Calculated properties

formula; symmetry; case; experiment; theory; result
AsOF; Pna2_1; +1% uniaxial strain along [001]; -; r²SCAN50; calculated direct gap Eg,dir 8.549 eV
thallium(I) orthovanadate; Imm2; +0.75% uniaxial strain along [100]; -; r²SCAN+SOC; calculated direct gap Eg,dir 2.762 eV
Cs2SrCdCl6; Fm-3m; -1.6% biaxial strain in the (110) plane; -; r²SCAN+D4; calculated direct gap Eg,dir 5.064 eV
Ca3STe2; I4/mmm; on the lattice of Sr3STe2; -; MVS; calculated direct gap Eg,dir 2.882 eV
ordered K1.5Na0.5Se; P-4m2; -; -; HSE; calculated direct gap Eg,dir 3.000 eV
orthorhombic antimony triselenide; -; -1% biaxial strain in the (010) plane; unstrained Sb2Se3 (orthorhombic, Pnma): smallest direct gap = 1.17 eV (298 K); TASK; calculated direct gap Eg,dir 1.607 eV
Li3PTeSe3; Cm; -; -; M08-SO; calculated direct gap Eg,dir 4.591 eV
LaTeO3F; P-1; +0.5% uniaxial strain along [100]; -; HSE; calculated direct gap Eg,dir 5.136 eV
RbLiS; P-6m2; -; -; r²SCAN; calculated direct gap Eg,dir 2.867 eV
tin dioxide; Pbca; +1.5% biaxial strain in the (001) plane; unstrained SnO2 (rutile, P42/mnm): band gap = 3.7 eV (0 K); HSE; "calculated direct gap Eg,dir 2.449 eV; strain energy -0.250 meV atom⁻¹; mean in-plane stress (negative in compression) -2.187 GPa"
ordered Sc0.25In0.75N; P-43m; -; -; HSE; calculated direct gap Eg,dir 2.083 eV
chalcopyrite CdSnAs2; I-42d; +1.6% biaxial strain in the (110) plane; unstrained CdSnAs2 (chalcopyrite, I-42d): band gap = 0.26 eV (0 K); HSE; "calculated direct gap Eg,dir 0.177 eV; strain energy 4.678 meV atom⁻¹; mean in-plane stress (negative in compression) 1.751 GPa"
zinc cyanamide; I-42d; -0.5% uniaxial strain along [110]; -; HSE; "calculated direct gap Eg,dir 5.278 eV; strain energy 0.061 meV atom⁻¹; axial stress under uniaxial loading (tensile positive) -0.318 GPa"
cesium hexafluoronickelate(IV); Fm-3m; -; -; HSE; calculated direct gap Eg,dir 4.517 eV
Rb2HfBr4I2; C2/m; +1.2% uniaxial strain along [010]; -; HSE; calculated direct gap Eg,dir 3.828 eV
Cd3Hg2S4Te; Imm2; at 1 GPa; -; HSE; calculated direct gap Eg,dir 0.751 eV
CsCuC2; P4/mmm; -; -; HSE; calculated direct gap Eg,dir 2.935 eV
delafossite cuprous aluminate; R-3m; -; -; HISS; calculated direct gap Eg,dir 4.682 eV
SbOF; Pna21; -; -; revPBE0; calculated direct gap Eg,dir 5.798 eV
Pb2SnS2Te; P-3m1; at 2 GPa; -; r²SCAN; calculated direct gap Eg,dir 0.299 eV
M'-type lutetium tantalate; -; -; -; r²SCAN; calculated direct gap Eg,dir 4.962 eV
Zn2Be3Te5; I-4m2; -; -; HSE; calculated direct gap Eg,dir 2.679 eV
SbAsO4; I41/a; -; -; r²SCAN+rVV10; calculated direct gap Eg,dir 2.803 eV
Sr3Bi2O8; R-3m; -; -; HISS+SOC; "calculated direct gap Eg,dir 3.916 eV; hole eff. mass (directional harmonic avg.) 1.100 m₀"
La2CaSnO6; R-3; -; -; HSE; calculated direct gap Eg,dir 6.150 eV
In4GaP4Sb; Imm2; at 6 GPa; -; HSE; calculated direct gap Eg,dir 1.174 eV
ZrRu2Si; Fm-3m; -3% uniaxial strain along [001]; -; HSE; calculated direct gap Eg,dir 0.670 eV
InGaS3; Cmc2_1; -1% uniaxial strain along [100]; unstrained InGaS3 (P61): band gap = 2.73 eV (imaging spectroscopic ellipsometry); PBE0-1/3; calculated direct gap Eg,dir 4.267 eV
bismuth bromide; C2/m; +0.5% biaxial strain in the (001) plane; -; HISS; calculated direct gap Eg,dir 3.738 eV
C40 chromium disilicide; P6_222; -0.5% biaxial strain in the (0001) plane; unstrained CrSi2 (P6222): smallest direct gap = 0.67 eV (optical absorption); MN12-L; calculated direct gap Eg,dir 1.149 eV
B4P2AsSb; P-4m2; -3% uniaxial strain along [001]; -; PBE0; calculated direct gap Eg,dir 2.133 eV
rock-salt magnesium oxide; -; -; band gap = 7.8 eV (magnesia); GLLB-SC; calculated direct gap Eg,dir 8.398 eV